DFT results

According to HSEsol, rhombohedral perovskite AlPrO₃ (remark: 4f levels left out) has a calculated minimum direct band gap of 5.51 eV.
According to HSEsol, ZnBa₃Sb₂O₉ (#194) has a calculated minimum direct band gap of 4.41 eV.
At the HSEsol level, CaGeO3 perovskite (Pnma) shows a calculated minimum direct band gap of 4.26 eV.
According to G₀W₀@r2SCAN, plus r2SCAN's shift by spin-orbit coupling, Tl2S (R3) (on the r2SCAN+rVV10 structure) has a calculated minimum direct band gap of 1.55 eV. In the lab, it shows a band gap of 1.12 eV (anti-CdI2-type superstructure, optical absorption).
According to B3LYP, Cd₄As₂Br₃ (#205) (at the r2SCAN+rVV10 geometry) has a calculated minimum direct band gap of 2.16 eV.
At the HSE06 hybrid DFT level, NaCl-type YbS (structure from r2SCAN relaxation) shows a calculated minimum direct band gap of 0.88 eV.
According to B3LYP, OsO₄ (#15) (remark: it relaxed far from the starting structure) has a calculated minimum direct band gap of 5.48 eV.
At the mBJ level, beta-Ga2O3 (C2/m) (on the r2SCAN structure) shows a calculated minimum direct band gap of 4.67 eV. When it is measured, the smallest direct gap is 4.9 eV (β, ARPES).
According to mTASK, LBO (LiB₃O₅) (#33) (structure from r2SCAN relaxation) has a calculated minimum direct band gap of 9.78 eV. Measurements on it find a band gap of 7.78 eV (298 K, direct).
At the HSE06 hybrid DFT level, Zn₂Te₃O₈ (#15) shows a calculated minimum direct band gap of 4.83 eV.
At the G₀W₀@r2SCAN level, InPS₄ (#82) (structure from r2SCAN relaxation) shows a calculated minimum direct band gap of 4.15 eV. Experimentally, it has a band gap of 3.44 eV.
According to vdW-DF2, rock-salt AgBr (#225) has a calculated minimum direct band gap of 1.99 eV. Experimentally, AgBr (phase not stated) has a smallest direct gap of 4.44 eV (4.2 K, exciton peak plus binding energy, optical absorption).
At the r2SCAN+D4 level, ZnEu₂BaO₅ (#62) shows a calculated minimum direct band gap of 0.29 eV.
According to HSE06 hybrid DFT, NaSb (#14) (at the r2SCAN+rVV10 geometry) has a calculated minimum direct band gap of 1.11 eV. In the lab, it shows a band gap of 0.8 eV (monoclinic, approximate).
At the G₀W₀@HSE06 level, InYBa₂Se₅ (#36) (at the r2SCAN+rVV10 geometry) shows a calculated minimum direct band gap of 2.69 eV. Experiment gives it a band gap of 2.31 eV (powder, diffuse reflectance).
At the HSEsol level, Nd2Te3 (Pnma) (remark: 4f levels left out) shows a calculated minimum direct band gap of 0.24 eV. When Nd2Te3 (Th3P4 type, I-43d) is measured, the band gap is 0.6 eV.
According to r2SCAN meta-GGA, VAgCs₂S₄ (#70) has a calculated minimum direct band gap of 1.79 eV.
At the HSEsol level, KInSe2 (C2/c) shows a calculated minimum direct band gap of 2.50 eV. Experimentally, KInSe2 (C2/c) has a band gap of 2.71 eV (film, UV/visible spectroscopy).
At the HSE06 hybrid DFT level, EuBiW2O9 (Pnma) (on the r2SCAN structure) shows a calculated minimum direct band gap of 2.78 eV.
According to QSGW, defect chalcopyrite Ga₂HgS₄ (structure from r2SCAN relaxation) has a calculated minimum direct band gap of 3.44 eV. Experiment gives Ga2HgS4 (I-4) a smallest direct gap of 2.84 eV (thiogallate, 300 K, optical).
At the r2SCAN meta-GGA level, BeAl6O10 (P21/c) shows a calculated minimum direct band gap of 6.41 eV.
According to an optimally tuned hybrid with spin-orbit coupling, Ba3Bi2TeO9 (P-3c1) (on the r2SCAN structure) has a calculated minimum direct band gap of 2.83 eV.
According to PBEsol-1/2, inverse spinel Ga₂CoO₄ (#74) (r2SCAN+U relaxed structure) has a calculated minimum direct band gap of 0.26 eV.
At the r2SCAN0 level, In₂Ba₂Se₅ (#61) shows a calculated minimum direct band gap of 3.37 eV.